MgGeP2 (I-42d) (+1% biaxial strain in the (001) plane) was studied in HSE06 hybrid DFT, where its V/N equals 22.1 Å³ per atom.

Within r2SCAN meta-GGA, LiMgLa2Ru2Si4 (C222) is found to have a V/N of 18.4 Å³ per atom.

Y4CdAuZn2 (Pmm2) (+2.25% biaxial strain in the (100) plane) was studied in SevenNet-0 (machine-learned potential), where its V/N equals 24.4 Å³ per atom.

CuAlOSe (P4/nmm) (pressurized to 0.5 GPa) was studied in rev-vdW-DF2, where its V/N equals 13.7 Å³ per atom.

NbRu5Al4 (P4/mmm) was studied in HSEsol, where its V/N equals 13.5 Å³ per atom.

Within Stillinger-Weber (force field), Hg₄SSeTe₂ (I4̄) is found to have a V/N of 29.9 Å³ per atom.

In experiments on C4H8N2O3 (P21) at ambient pressure, the volume is 8.03 Å³/atom (90 K, diffraction). Within MACE-MPA-0+D3(BJ) (machine-learned potential), C₄H₈N₂O₃ (P2₁) (pressurized to 2 GPa) is found to have a V/N of 7.7 Å³ per atom.

BaVCoP2 (I-4m2) (at 3 GPa) was studied in DFT (PBEsol), where its V/N equals 17.7 Å³ per atom.

Within PET-MAD-S 1.6 (machine-learned potential), Cs₄Na₂SbP (P6̄m2) is found to have a V/N of 42.2 Å³ per atom.

In experiments on C5H10N2NiO8 (P-1) at ambient pressure, the volume is 9.37 Å³/atom (200 K, diffraction). Within r²SCAN+rVV10, C5H10N2NiO8 (P-1) (at 4 GPa) is found to have a V/N of 8.0 Å³ per atom.

As measured, SiO2 (P6222) has a volume of 13.23 Å³/atom (diffraction). high quartz (SiO₂) was studied in non-SCC DFTB (tight binding), where its V/N equals 13.0 Å³ per atom.

When Y2Al3Si2 (C2/m) is measured, the volume is 19.11 Å³/atom (293 K, diffraction). Within PET-OMat-S (machine-learned potential), Y₂Al₃Si₂ (C2/m) is found to have a V/N of 19.2 Å³ per atom.

Ga₃Al₂P₃As₂ (R3m) was studied in r2SCAN meta-GGA, where its V/N equals 21.3 Å³ per atom.

SrHfGe₂O₆ (F4̄3m) was studied in r²SCAN+rVV10, where its V/N equals 12.0 Å³ per atom.

Experimentally, unstrained InTe (Fm-3m) has a volume of 29.22 Å³/atom (diffraction). NaCl-type InTe (+2.4% axial strain in the [111] direction) was studied in r2SCAN meta-GGA, where its V/N equals 30.5 Å³ per atom.

Within r2SCAN meta-GGA, K₂NaYCl₆ (R3̄) is found to have a V/N of 28.8 Å³ per atom.

Sr2ZnO3 (P-3m1) was studied in SevenNet-l3i5 (machine-learned potential), where its V/N equals 14.9 Å³ per atom.

Within r2SCAN meta-GGA, Mn3Hg3S4Te2 (P3m1) is found to have a V/N of 27.0 Å³ per atom.

RbKCdTe (F-43m) was studied in DFT (PBEsol), where its V/N equals 36.6 Å³ per atom.

Within PET-OMat-S (machine-learned potential), Sn₆Al₂PN (C2/m) is found to have a V/N of 22.6 Å³ per atom.

SnGe5N8 (F-43m) was studied in HSE06 hybrid DFT, where its V/N equals 10.4 Å³ per atom.

Within DFT (PBEsol), Sc₂CoVO₆ (R3) (remark: doubtful) is found to have a V/N of 10.4 Å³ per atom.

HfHgGa₂ (P4/mmm) was studied in HSE06 hybrid DFT, where its V/N equals 18.2 Å³ per atom.

When Cu2ZnSnS4 (I-4) is measured, the volume is 20.02 Å³/atom (293 K, diffraction). Within PET-MAD-S 1.6 (machine-learned potential), Cu₂ZnSnS₄ (Aem2) is found to have a V/N of 20.1 Å³ per atom.